ferrous selenide (I4/mmm, No. 139)
functional: r2SCAN+rVV10
volume per atom: 24.8 Å^3/atom
observed: FeSe (P4/nmm): volume 19.66 Å³/atom (295 K, diffraction)

ordered CdSe0.5S0.5 (P3m1, No. 156)
functional: DFT-r2SCAN
volume per atom: 27.0 Å^3/atom

ordered InSb0.75As0.25 (P-43m, No. 215), zinc dopant on an indium site (ZnIn)
functional: a hydrogen-like model (on r2SCAN+rVV10's band mass)
remark: a hydrogen-like estimate
EA − EV: 0.02 eV
distance of the deepest charge transition level from the closer band edge: 0.02 eV

Ga2AsS (P4/mmm, No. 123), (210) face
functional: DFT-r2SCAN
E_vac − EF: 4.94 eV

Ba6Au3Sb (Amm2, No. 38), (100) face
functional: DFT-r2SCAN
surface formation energy: 0.42 J/m2

Dy12Ge5S28 (P1, No. 1)
functional: DFT-HSE06
remark: 4f levels left out
calculated E_gap: 1.91 eV

hexaindium heptasulfide (P21/m, No. 11)
functional: r2SCAN+rVV10
B0: 49 GPa

V72MnGe23N24 (Fmm2, No. 42)
functional: DFT-r2SCAN
remark: the magnetic order is undecided
net spin moment: 0.01 μB/atom

Sr3GaN3 (P63/m, No. 176)
functional: DFT-r2SCAN
shear modulus of elasticity: 41 GPa
Young's modulus (Y): 103 GPa

Bi2FeO6 (P321, No. 150)
functional: DFT-HSE06
calculated smallest direct gap: 0.85 eV

Y3Zn11 (Immm), (123) surface
functional: RPBE
OH adsorption energy (RPBE): -1.18 eV
DFT-RPBE adsorption energy E_ads of Cl: -1.87 eV
RPBE adsorption energy of Cl relative to that of OH: -0.689 eV

Ti3WMo2B4 (Pm)
functional: DFT-r2SCAN
B0: 258 GPa

PbCu16Zn7Si8S32 (Cm, No. 8)
functional: r2SCANh
calculated E_gap: 2.51 eV

Mn2Ru3Ga4 (P-3m1, No. 164), (10-12) face
functional: DFT-r2SCAN
surface formation energy: 1.45 J/m2

PbFCl-type LaSeF (P4/nmm)
functional: DFT-HSE06
calculated E_gap: 1.99 eV
observed: band gap 2.2 eV

Ca16Sn15AsO48 (P-1, No. 2)
functional: r2SCANh
density ρ: 5.55 g/cm³
energy relative to competing phases: 30 meV/atom

Nb3Te2 (I4/mmm), (001) surface
functional: DFT-r2SCAN
surface formation energy: 0.07 J/m2

YAg2 (I4/mmm, No. 139)
functional: r2SCAN+rVV10
density ρ: 8.08 g/cm³
cohesive energy (E_coh): 3.87 eV atom⁻¹
electronic density of states at the Fermi level N(EF): 0.379 per eV per atom

MgIn2Te4 (I-4)
functional: r2SCAN+rVV10, without spin-orbit coupling, averaged at 300 K, over all directions
average hole effective mass: 0.74 m_0

PaN (Fm-3m)
functional: DFT-r2SCAN
density ρ: 13.46 g/cm³
energy relative to competing phases: -160 meV/atom
cohesive energy (E_coh): 7.37 eV atom⁻¹
electronic density of states at the Fermi level N(EF): 0.55 per eV per atom

MgCd2Se2S (Imm2, No. 44)
functional: r2SCAN+rVV10
volume per atom: 26.3 Å^3/atom

NiGaSn (F-43m, No. 216), (110) face, nonmagnetic calculation
functional: r2SCAN+rVV10
surface formation energy: 1.29 J/m2

Ag3SbSe4 (I-42m, No. 121), lithium interstitial (Li_i)
functional: a hydrogen-like model (on r2SCAN's band mass)
remark: a hydrogen-like estimate
donor ionization energy: 0.01 eV
distance of the deepest charge transition level from the closer band edge: 0.01 eV

Ta3Se4 (P63/m, No. 176)
functional: DFT-r2SCAN
contribution of {0001} to the surface area of the equilibrium crystal shape (ECS): 0.0 %

Al3SiCN3 (Pm, No. 6)
functional: DFT-HSE06
net spin moment: 0.00 μB/atom

KTaWO6 (R3m, No. 160)
functional: DFT-r2SCAN
density ρ: 6.93 g/cm³
energy relative to competing phases: 52 meV/atom
cohesive energy (E_coh): 6.39 eV atom⁻¹

Mn5Si3-type pentatitanium trisilicide
functional: r2SCAN+rVV10
B0: 151 GPa
observed: bulk modulus 140 GPa (single crystal, Hill average of elastic constants measured by resonance)

LiSiF5 (C2/c, No. 15), neutral silicon vacancy (VSi), at the Si-rich extreme
functional: r2SCAN+rVV10
E_f: 17.65 eV

BaZnSbF (P4/nmm)
functional: r2SCAN+rVV10
net spin moment: 0.00 μB/atom

GaAl2P3 (Cc, No. 9), (33-1) face
functional: DFT-r2SCAN
surface formation energy: 1.00 J/m2

brownmillerite Sr2In2O5 (Ima2), Pd on In's site
functional: r2SCAN, against HSE06's band edges
donor ionization energy: 0.99 eV
EA − EV: 1.86 eV
distance of the deepest charge transition level from the closer band edge: 0.99 eV
defect emission peak energy: 0.41 eV
classical carrier capture barrier ΔEb: 0.05 eV

Nb2CAs MAX phase, (10-10) face, slab: large
functional: DFT-r2SCAN
r²SCAN adsorption energy of O: -0.83 eV